First-principles data

In2S3 [R-3c], +2.4% biaxial strain in the (0001) plane / revPBE+D3 / calculated band gap 0.21 eV [lab value: unstrained In2S3 (beta, tetragonal, I41/amd): band gap = 2.0 eV (single crystal, optical absorption)]
ordered In₀.₅Al₀.₅N [P3m1], -2% biaxial strain in the (0001) plane / PBE+D3(BJ) / volume 12.6 Å³ per atom
Ta2GeSi3 [Amm2] / BLYP / lowest optical phonon at the zone centre (negative if imaginary) 104.2 cm⁻¹
ZrSnSSe3 [P3m1], +2.4% biaxial strain in the (0001) plane / DFT (PBEsol) / calculated band gap 0.45 eV
rhenium manganese silicide (ReMn₂Si) [Fm3̄m] / r2SCAN meta-GGA / mean Fermi velocity 3.424 10⁵ m/s
strontium indium germanide (SrInGe) [Pnma], +3% uniaxial strain along [100] / revPBE / density of states within about 0.4 eV of the Fermi level 0.351 states/eV per atom
cubic AlLaO₃ / DFT (PBEsol) / calculated smallest direct gap 3.516 eV [lab value: AlLaO3 (perovskite, R-3c): band gap = 5.6 eV]
strontium rhodium vanadium oxide (Sr₄RhVO₈) [P4/mmm] / PBE+U / formation energy -2.69 eV per atom
ZrSiC2 [R3m] / PET-OMat-S (machine-learned potential) (remark: without LO-TO splitting) / highest zone-center phonon frequency 749 cm⁻¹
cubic BiLi₃, -2.25% uniaxial strain along [111] / PBE+D3(BJ) / energy relative to the unstrained cell 2.955 meV/atom / uniaxial stress, positive in tension -2.454 GPa
LiSbHf2O6 [I-42m] / HSE06@PBE / calculated smallest direct gap 2.756 eV
molybdenum sulfide (MoS₂), sheet, -0.5% biaxial strain in its plane / DFT-LDA / calculated band gap 0.00 eV
Ru [Fm-3m] / r2SCAN meta-GGA / bulk modulus 333 GPa [lab value: Ru (P63/mmc): bulk modulus = 316 GPa]
Ni2In-type Cu₂In, on the lattice of Ni2In / DFT (PBEsol) / mean distance to the nearest neighbour 2.494 Å / mean distance from the Cu site to its first shell of neighbours 2.701 Å
ordered PtGe₀.₂₅Si₀.₇₅ [Pm], -2.4% biaxial strain in the (100) plane / r2SCAN meta-GGA / density of states within about 0.2 eV of the Fermi level 0.246 states/eV per atom / energy relative to the unstrained cell 16.57 meV/atom / mean in-plane stress, positive in tension -6.902 GPa
ordered W₀.₅Mo₀.₅O₃ [P4/mmm], at 6 GPa / PET-OMat-S (machine-learned potential) / volume 13.7 Å³ per atom